Calculations on NpSi2 (neptunium disilicide) (space group C2/c) with MACE-MPA-0 (machine-learned potential) yield a formation energy from the elements of -0.28 eV/atom.
With DFT-r2SCAN, we obtain for M-Nb2O5 (space group I4/mmm) a mean atomic volume of 14.2 Å3/atom. In experiments on it, the volume is 14.29 Å³/atom (diffraction).
With DFT (LDA), we obtain for Na2LiWO3Cl3 (space group R3) (remark: doubtful: it includes the strain energy of another functional's geometry) a formation energy from the elements of -2.14 eV/atom.
With DFT-r2SCAN, we obtain for Fe5Ga7 (space group I4mm) a N(E) within ~0.4 eV of EF of 0.509 states/eV per atom, a spin polarization ratio near the Fermi energy of -33.04 % and a maximum local spin moment of 2.464 Bohr magnetons.
With LAK, we obtain for HfZr3Co4Pt4In4 (space group P-43m) a net magnetic moment μ of 0.48 μB/atom.
With PET-OMat-S (machine-learned potential), we obtain for Mg3LuTe4 (space group Cmmm) an incompressibility of 42 GPa.
Calculations on Hf2NiCu3AlGa (space group P3m1) (ε_biax = +0.75% in the (0001) plane) with DFT-PBEsol yield a N(E) within ~0.4 eV of EF of 0.428 states/eV per atom, an E_strain of 1.503 meV per atom and a mean in-plane normal stress in the tension-positive convention of 2.303 GPa.
With HSE06+D3, we obtain for Mo2W2S7Te (space group P3m1) ([11-20] axis strained by +1.6%, remaining dimensions unchanged) a theoretical Eg of 0.77 eV.